{"formula": "Sb3 Sr1", "sg": "C2/m, No. 12", "xc": "r2SCAN+rVV10", "magnetization M [Bohr magnetons per atom]": 0.0}
{"formula": "CrSi2P2Cl2", "sg": "Cm", "xc": "DFT (r2SCAN)", "energy above the convex hull of competing phases [meV/atom]": 43}
{"formula": "Na2 Nb1 O6 Ru1", "sg": "R-3, No. 148", "xc": "DFT (r2SCAN)", "magnetization M [Bohr magnetons per atom]": 0.3}
{"formula": "Tl2MgCdF6", "sg": "P4/mmm", "xc": "hybrid DFT (HSE06)", "E_f [eV per atom]": -2.5}
{"formula": "Al1 Mn2 Mo1", "sg": "Fm-3m, No. 225", "xc": "BEEF-vdW", "largest atomic magnetic moment [μ_B]": 0.70, "magnetic polarization J [T]": 0.24, "magnitude of the spin polarization at the Fermi level [%]": 90, "energy gain of the FM state over the most stable alternative spin configuration [meV per magnetic atom]": 30}
{"formula": "Ba2 Bi1 Nd1 O6", "sg": "P2_1/c, No. 14", "xc": "DFT (PBE)", "volume [Å3/atom]": 17}
{"formula": "Co3 Li2 O8 Y1", "sg": "R-3m, No. 166", "xc": "DFT (r2SCAN)", "remark": "the magnetic order is undecided", "magnetization M [Bohr magnetons per atom]": 0.1}
{"formula": "Cd3 I3 P1", "sg": "Pm, No. 6", "xc": "r2SCAN+rVV10", "calculated VBM–CBM gap [eV]": 1.8}
{"formula": "F11 Mn1 Na1 Zr2", "sg": "C2/m, No. 12", "xc": "r2SCAN+U", "volume [Å3/atom]": 15, "measured": "volume 14.37 Å³/atom (293 K, diffraction)"}
{"formula": "Ba1 Cl6 Pb2", "sg": "Pnma, No. 62", "xc": "HSEsol", "magnetization M [Bohr magnetons per atom]": 0.0}
{"formula": "Cu1 Ge1 Li1", "sg": "Cmcm, No. 63", "xc": "DFT (PBEsol)", "theoretical density [g/cm3]": 5.68, "density of states at the Fermi level [per eV per atom]": 0.25}
{"formula": "Cu1 F6 Pt1", "sg": "P-1, No. 2", "xc": "DFT (r2SCAN)", "remark": "the magnetic order is undecided", "largest atomic magnetic moment [μ_B]": 0.77, "magnetic polarization J [T]": 0.12, "energy gain of the FM state over the most stable alternative spin configuration [meV per magnetic atom]": 1}